DFT results

Calculations on orthorhombic ZnCd2S3 (space group Imm2) with DFT-PBE yield a volume of 24 A^3/atom.

With DFT-PBEsol, we obtain for rhombohedral BAlP2 (space group R3m) a volume of 16 A^3/atom.

Calculations on cubic perovskite CdCsF3 (space group Pm-3m) with optB88-vdW yield a volume of 19 A^3/atom.

With PBE+D3(BJ), we obtain for hexagonal CdS (space group P6_3/mmc) a volume of 21 A^3/atom. When CdS (F-43m) is measured, the volume is 24.81 Å³/atom (diffraction).

With DFT-PBE, we obtain for zinc-blende GaAs (pressurized to 8 GPa) a volume of 21 A^3/atom. In experiments on GaAs (F-43m) at ambient pressure, the volume is 22.59 Å³/atom (diffraction).

Calculations on trigonal GeSSe (space group P3m1) (uniaxial [0001] strain of -1%) with PET-OMat-S+D3(BJ) (machine-learned potential) yield a volume of 21 A^3/atom.

Calculations on tetragonal ZnNaSb (space group P4/nmm) (pressurized to 3 GPa) with DFT-PBEsol yield a volume of 22 A^3/atom. In the lab, ZnNaSb (P4/nmm) at ambient pressure shows a volume of 24.61 Å³/atom (diffraction).

With vdW-DF, we obtain for rhombohedral NaNCO (space group R3m) (biaxially strained by -2% in the (11-20) plane) a volume of 15 A^3/atom. Measurements on unstrained NaNCO (R3m) find a volume of 13.93 Å³/atom (diffraction).

With DFT (r2SCAN), we obtain for zinc-blende CdTe (space group F-43m) (+2.4% biaxial strain in the (001) plane) a volume of 36 A^3/atom. Measurements on unstrained CdTe (F-43m) find a volume of 34.01 Å³/atom (diffraction).

Calculations on tetragonal Al2InPAs2 (space group I-4m2) with DFT-PBEsol yield a volume of 24 A^3/atom.

With rev-vdW-DF2, we obtain for AlBN2 (space group Cm) (-0.5% biaxial strain in the (001) plane) a volume of 9 A^3/atom.

Calculations on rhombohedral YNaSe2 (space group R-3m) (biaxially strained by -0.8% in the (0001) plane) with revPBE yield a volume of 27 A^3/atom.